Computed values

When NiAs-type manganese(II) selenide (-0.5% uniaxial strain along [1-100]) is calculated with DFT-PBE, the frequency of the lowest Γ-point optical mode (negative values denote imaginary frequencies) is 80.75 cm⁻¹.
We ran PET-OMAD-S (machine-learned potential) on Ga4Sn3Si (I-42m) and found that its frequency of the lowest Γ-point optical mode (negative values denote imaginary frequencies) is 24.70 cm⁻¹.
When BeCdSi2P4 (I-4) is calculated with DFT-PBE, the frequency of the lowest Γ-point optical mode (negative values denote imaginary frequencies) is 103.1 cm⁻¹, the average electronic part of the relative permittivity is 10.46 and the directionally averaged long-wavelength refractive index is 3.233.
When CdSbSnBr (Pmmn) is calculated with SevenNet-l3i5 (machine-learned potential), the frequency of the lowest Γ-point optical mode (negative values denote imaginary frequencies) is -34.33 cm⁻¹.
When CdZnSSe (P3m1) is calculated with PBE+D3(BJ), the frequency of the lowest Γ-point optical mode (negative values denote imaginary frequencies) is 41.18 cm⁻¹.
We ran revPBE on GaAlN2 (P3m1) and found that its frequency of the lowest Γ-point optical mode (negative values denote imaginary frequencies) is 181.2 cm⁻¹, its average electronic part of the relative permittivity is 5.226, its directionally averaged long-wavelength refractive index is 2.286 and its linear birefringence (e-ray index minus o-ray index) is 0.037. Experimentally, Al0.5Ga0.5N (alloy, P63mc) has an electronic permittivity of 4.4 (film, in the basal plane, infrared ellipsometry).
When MgZnO2 (Cmmm) (+1.6% biaxial strain in the (001) plane) is calculated with PBE+D3, the frequency of the lowest Γ-point optical mode (negative values denote imaginary frequencies) is 45.35 cm⁻¹.
We ran rigid-ion Morse (force field) on Mg4SnSiO8 (C2/m) and found that its frequency of the lowest Γ-point optical mode (negative values denote imaginary frequencies) is 55.18 cm⁻¹.
When tungsten digermanide (I4/mmm) (at 3 GPa) is calculated with DFT-PBE, the frequency of the lowest Γ-point optical mode (negative values denote imaginary frequencies) is 167.9 cm⁻¹.
We ran SevenNet-0 (machine-learned potential) on NdAuPb (P-3m1) and found that its frequency of the lowest Γ-point optical mode (negative values denote imaginary frequencies) is 42.63 cm⁻¹.
When indium(III) arsenide (P6_3mc) (on the lattice of InSb) is calculated with DFT-PBEsol, the frequency of the lowest Γ-point optical mode (negative values denote imaginary frequencies) is 45.86 cm⁻¹.
We ran PBE+D3 on indium(III) nitride (+3% biaxial strain in the (0001) plane, other dimensions held) and found that its frequency of the lowest Γ-point optical mode (negative values denote imaginary frequencies) is 80.73 cm⁻¹.
When a two-dimensional crystal of Al2SeS is calculated with DFT-PBEsol, the frequency of the lowest Γ-point optical mode (negative values denote imaginary frequencies) is 70.00 cm⁻¹.
We ran SevenNet-l3i5 (machine-learned potential) on Cd2TiSiO6 (P4/mmm) and found that its frequency of the lowest Γ-point optical mode (negative values denote imaginary frequencies) is -237.1 cm⁻¹.
When Cd5Zn3SSe7 (R3m) is calculated with PET-OMat-S (machine-learned potential), the frequency of the lowest Γ-point optical mode (negative values denote imaginary frequencies) is 19.13 cm⁻¹.
When GeSi4C5 (I-4) is calculated with MACE-MPA-0 (machine-learned potential), the frequency of the lowest Γ-point optical mode (negative values denote imaginary frequencies) is 259.3 cm⁻¹.